First-principles data

When Sr2PtH4 [I4/mmm, no. 139] (biaxially strained by +1% in the (001) plane) is calculated with hybrid DFT (HSE06), the strain perpendicular to the (001) plane is -0.526 %. We ran r2SCAN+rVV10 on BaCa2LaCu [P4/mmm, no. 123] and found that its E_form is 0.0 eV per atom. When HgZnSe2 [P3m1, no. 156] is calculated with Stillinger-Weber (force field), the lowest optical phonon frequency at Γ (imaginary shown as negative) is 34.89 cm^-1. We ran DFT (r2SCAN) on Rb2AgSb [Cmcm, no. 63] and found that its mean electronic dielectric constant ε∞ is 6.050 and its n∞ (orientational average) is 2.460. We ran hybrid DFT (HSE06) on Ge2Si [P-3m1, no. 164] (biaxially strained by +1.5% in the (0001) plane) and found that its calculated bandgap is 0.9 eV. When TaAl [I4_1/amd, no. 141] is calculated with optB88-vdW (remark: doubtful: it includes the strain energy of another functional's geometry), the E_form is -0.2 eV per atom. As measured, TaAl (phase not stated) has a formation enthalpy of -19.2 kcal/mol (298 K). When YAgSn2S4 [P2/m, no. 10] is calculated with DFT-LDA, the ΘD (elastic) is 277.5 K. We ran rVV10 on Hf3PtS3Se5 [P3m1] (+1% biaxial strain in the (0001) plane) and found that its mean atomic volume is 24 A^3/atom. When In2BrCl [Pm, no. 6] is calculated with DFT (r2SCAN), the mean atomic volume is 31 A^3/atom. We ran r2SCAN+rVV10 on LiIrBiAsO6 [R3, no. 146] (remark: doubtful: the cell and its end members may not have kept one structure) and found that its mixing energy relative to LiIrBi2O6 and LiIrAs2O6 in the R3 structure is -64.94 meV/atom. We ran PET-OMAD-S (machine-learned potential) on cadmium metastannate [R3c, no. 161] and found that its Voigt–Reuss–Hill shear modulus is 73.58 GPa, its Young's modulus (Voigt–Reuss–Hill average) is 191.4 GPa, its elastic stiffness constant C11 is 291.1 GPa, its elastic stiffness constant C12 is 140.7 GPa, its elastic stiffness constant C13 is 99.94 GPa and its elastic stiffness constant C33 is 210.5 GPa. We ran DFT (r2SCAN) on SrMg4S5 [C2/m, no. 12] and found that its E_form is -1.8 eV per atom. We ran DFT-LDA on BaLaZn2Si2 [P-3m1, no. 164] (biaxially strained by -1% in the (0001) plane) and found that its electronic DOS in a window of about ±0.2 eV centered on the Fermi energy is 0.621 states/eV per atom. When Mg2Zn3Se3Te2 [R3m, no. 160] is calculated with DFT (r2SCAN), the mean atomic volume is 27 A^3/atom. We ran HISS on NiNbP2 [P6_3/mmc, no. 194] and found that its mean atomic volume is 14 A^3/atom. Measurements on NiNbP2 (Pnma) find a volume of 13.78 Å³/atom (diffraction). We ran PET-MAD-S 1.6+D3(BJ) (machine-learned potential) on BaPbS2 [R-3m, no. 166] and found that its mean atomic volume is 29 A^3/atom. We ran hybrid DFT (HSE06) on La2Sc3P4As [Imm2, no. 44] (biaxially strained by +1.6% in the (010) plane) and found that its mean atomic volume is 23 A^3/atom. When Cu2MgSiS4 [Pc] is calculated with DFT (r2SCAN) (remark: without LO-TO splitting), the maximum zone-center phonon frequency (no LO-TO splitting) is 517 cm^-1. We ran WC on NbCoGa2 [P4/mmm, no. 123] and found that its electronic DOS in a window of about ±0.2 eV centered on the Fermi energy is 0.480 states/eV per atom, its average Fermi velocity is 4.578 10⁵ m/s, its spin polarisation in the vicinity of the Fermi level is 16.20 % and its largest local magnetic moment (spin contribution) is 0.407 μ_B. When Sc2TeSe3 [P1, no. 1] (biaxially strained by -4.5% in the (010) plane) is calculated with hybrid DFT (HSE06), the calculated Eg (direct) is 1.059 eV. We ran DFT (PBEsol) on ZrMoN [P4/nmm, no. 129] (under uniaxial strain of +0.5% in the [110] direction) and found that its λ is 0.474 and its electron MFP at 300 K is 7.407 nm. We ran hybrid DFT (HSE06) on HfTa2Nb2 [C2/m, no. 12] and found that its electronic DOS in a window of about ±0.2 eV centered on the Fermi energy is 1.044 states/eV per atom. We ran hybrid DFT (HSE06) on Zr2AgIn [P4/mmm, no. 123] and found that its calculated bandgap is 0.0 eV. We ran PBEsol+DMFT on Rh2NiIn4 [I4/mmm] and found that its largest lasting magnetic moment of any d shell in the paramagnetic regime is 0.057 μ_B, its highest instantaneous on-site magnetic moment of the d electrons is 1.124 μ_B and its quasiparticle mass enhancement 1/Z is 1.139. We ran DFT (PBEsol) on 2H-copper aluminum dioxide (remark: without LO-TO splitting) and found that its maximum zone-center phonon frequency (no LO-TO splitting) is 837 cm^-1. When CuAlO2 (rhombohedral delafossite, R-3m) is measured, the highest zone-centre phonon is 767.2 cm⁻¹ (Raman spectroscopy). We ran DFT (r2SCAN) on ScSBr [C2/m, no. 12] (remark: doubtful: it includes the strain energy of another functional's geometry) and found that its E_form is -2.0 eV per atom. We ran DFT (PBEsol) on Y2NiAg [Amm2, no. 38] (+2.25% shear, axes [001] and [100]) and found that its lowest optical phonon frequency at Γ (imaginary shown as negative) is 98.90 cm^-1. When In2Al2NSb3 [Pmm2, no. 25] is calculated with DFT (r2SCAN), the electronic DOS in a window of about ±0.4 eV centered on the Fermi energy is 0.151 states/eV per atom. When strontium zirconium trioxide [Pnma, no. 62] is calculated with DFT (PBEsol), the mean atomic volume is 14 A^3/atom. In experiments on it, the volume is 13.79 Å³/atom (diffraction). When Sn2Ge3C [Imm2, no. 44] is calculated with hybrid DFT (HSE06), the ΘD (elastic) is 336.5 K. When LuTi2Ga4 [I4/mmm, no. 139] is calculated with PET-OMAD-S (machine-learned potential), the E_form is -0.6 eV per atom. When K3H2F [I4/mmm] is calculated with vdW-DF, the lowest optical phonon frequency at Γ (imaginary shown as negative) is 79.84 cm^-1.